Calculated properties

Compound, Space group, System, experiment, Method, Remark, Result
SnSiGe2, No. 3, -, -, DFT-LDA, -, heat of formation 0.22 eV atom⁻¹
ScGa2AlN4, No. 111, -, -, GGA-PBEsol, -, volume per atom 11.8 Å^3/atom
NbWS2Te2, -, nanosheet, -, rVV10, doubtful, electron work function 4.89 eV
rock salt SiC, -, -, SiC (phase not stated): density 3200 kg/m³ (filament), rev-vdW-DF2, -, density ρ 3.990 g cm⁻³; mean nearest-neighbor separation 2.028 Å; a-axis length 4.057 Å; minimum pair distance r_min around Si sites 2.028 Å
periclase (MgO), -, -3% axial strain in the [111] direction, -, PBEsol+D3(BJ), -, electron effective mass m* 0.35 m_0
Al3P2As, No. 44, fixed Ga3P2As cell, -, r2SCAN+D3(BJ), -, m_h* (harmonic average over directions) 0.365 m_0
sulvanite-type Cu3NbS4, -, fixed Cu3VS4 cell, -, GGA-PBE, -, lowest zone-center optical phonon frequency (negative if imaginary) 85.82 1/cm; ⟨ε_∞⟩ 6.749; isotropically averaged refractive index n(λ → ∞) 2.598; signed birefringence (n_ε − n_ω) 0.000
rhombohedral Sb, No. 166, -, volume 30.14 Å³/atom (diffraction), SevenNet-0 (machine-learned potential), -, volume per atom 32.1 Å^3/atom
Zr4Co7Ge6, No. 229, +1% axial strain in the [001] direction, -, revPBE, -, volume per atom 14.7 Å^3/atom
rock salt SnAs, No. 225, "+3.6% shear, axes [110] and [001]", -, GGA-PBE, -, mean density of states in a window of roughly ±0.2 eV centred on E_F 0.349 states/eV per atom; average Fermi velocity 13.79 10⁵ m/s
InAlSb2, No. 115, "+4.5% shear, axes [001] and [110]", -, DFT-LDA, -, m_h* (harmonic average over directions) 0.099 m_0; strain energy 6.512 meV atom⁻¹; shearing stress (τ) 1.494 GPa
fcc Ag, -, +1% axial strain in the [001] direction, -, SCC-DFTB (tight binding), -, mean density of states in a window of roughly ±0.2 eV centred on E_F 0.337 states/eV per atom; average Fermi velocity 11.66 10⁵ m/s; strain energy 0.061 meV atom⁻¹; axial stress under uniaxial loading (tensile positive) 0.159 GPa